Simulation summary

zincblende SiGe was studied in PW91+SOC, where its calculated electronic band gap equals 0.50 eV. Measurements on Si0.5Ge0.5 (alloy, amorphous) find an optical gap of 1.45 eV (film, hydrogenated a-Si,Ge:H, about 50 at.% Ge, glow discharge, Tauc plot). Within HSE06, the (10-10) face of trigonal GeS2 in P3_221, trigonal (11.5 Å thick layer) is found to have a calculated electronic band gap of 3.03 eV. Experimentally, bulk GeS2 (phase not stated) has a band gap of 3.4 eV. Within HSE06, a freestanding sheet of rhombohedral GeBiSbTe4 in R3m, rhombohedral (2 monolayers) is found to have a calculated electronic band gap of 0.00 eV. Experimentally, bulk GeBiSbTe4 (trigonal, R-3m) has a band gap of 0.2 eV. tetragonal BaCu2O2 in I4_1/amd, tetragonal was studied in PBEsol+U, where its calculated electronic band gap equals 1.76 eV. Within PBEsol, the (0001) face of MgGeO3 ilmenite (9.2 Å thick layer) is found to have a calculated electronic band gap of 3.85 eV. As measured, bulk MgGeO3 (Pbca) has an optical gap of 5.68 eV (polycrystal, 295 K, diffuse reflectance). Within r²SCAN, the (1 1 0) face of tetragonal YSc2N3 in I4/mmm, tetragonal (6.9 Å thick layer) is found to have a calculated electronic band gap of 0.53 eV. Within AM05, trigonal MgZnCd4O6 in P3m1, trigonal is found to have a calculated electronic band gap of 0.16 eV. The (11-20) surface of MgZnO2 in R-3m (4.5 Å film) was studied in HSE06@PBE, where its calculated electronic band gap equals 1.94 eV. When Mg0.5Zn0.5O (alloy) is measured, the band gap is 4.5 eV (film, metastable solid solution). rhombohedral LaGaO3 in R-3c was studied in PBEsol, where its calculated electronic band gap equals 3.27 eV. As measured, LaGaO3 (Pnma) has a band gap of 4.4 eV. Within r²SCAN, orthorhombic SiGeO4 in Pnc2, orthorhombic is found to have a calculated electronic band gap of 4.20 eV. Within LDA, the (0 0 1) face of monoclinic NaSb in P2_1/c, monoclinic (11.0 Å thick layer) is found to have a calculated electronic band gap of 0.77 eV. Experiment gives bulk NaSb (P21/c) a band gap of 0.82 eV. Within r2SCAN+rVV10, a freestanding sheet of 1T-VTe2 (3 monolayers) is found to have a calculated electronic band gap of 0.00 eV. The (10-10) face of wurtzite GaN (5.6 Å thick layer) was studied in PBE, where its calculated electronic band gap equals 1.78 eV. Experimentally, bulk GaN (P63mc) has a band gap of 3.4 eV (bulk). rocksalt TbTe was studied in PBEsol, where its calculated electronic band gap equals 0.00 eV. Within HSE06@PBE, zincblende SiSn is found to have a calculated electronic band gap of 0.96 eV. Within HSEsol, the (11-20) face of rhombohedral InGa2Al2Sb5 in R3m, rhombohedral (8.9 Å thick layer) is found to have a calculated electronic band gap of 1.24 eV. Within PBEsol, the (1 0 0) face of collapsed tetragonal CaFe2As2 (5.9 Å thick layer) (remark: doubtful) is found to have a calculated electronic band gap of 0.00 eV. monoclinic WMo2S4Se2 in Cm, monoclinic was studied in HSE06@PBE, where its calculated electronic band gap equals 1.25 eV. Within rev-vdW-DF2, a sheet of Fe2AsI in P4mm (2 layers) is found to have a calculated electronic band gap of 0.00 eV. A freestanding sheet of rhombohedral Y2Se3 in R-3m, rhombohedral (3 monolayers) was studied in HSE03, where its calculated electronic band gap equals 2.27 eV. Within HSE06@PBE, the (1 1 0) face of zincblende GaSb in F-43m, cubic (8.6 Å thick layer) is found to have a calculated electronic band gap of 1.05 eV. Measurements on bulk GaSb (zinc blende, F-43m) find a band gap of 0.81 eV (0 K, low-temperature photoluminescence). Within PBEsol, the (1 0 0) face of orthorhombic Ti3MoN2 in Imm2, orthorhombic (6.3 Å thick layer) is found to have a calculated electronic band gap of 0.00 eV. Within PW91, rhombohedral In2PAs in R3m, rhombohedral is found to have a calculated electronic band gap of 0.00 eV. Within PBEsol+D3(BJ), InAlO3 in C2/m is found to have a calculated electronic band gap of 2.24 eV.